Q: What does PET-OMat-S (machine-learned potential) give for FeSi-type RhSn?
A: The enthalpy of formation is -0.45 eV per atom.

Q: What does HSE06@PBE give for rock-salt aluminum nitride (0 0 1) (14.2 Å film)?
A: The theoretical minimum vertical band gap is 4.442 eV.
Measurements on AlN (F-43m) find a smallest direct gap of 5.93 eV (film, spectroscopic ellipsometry).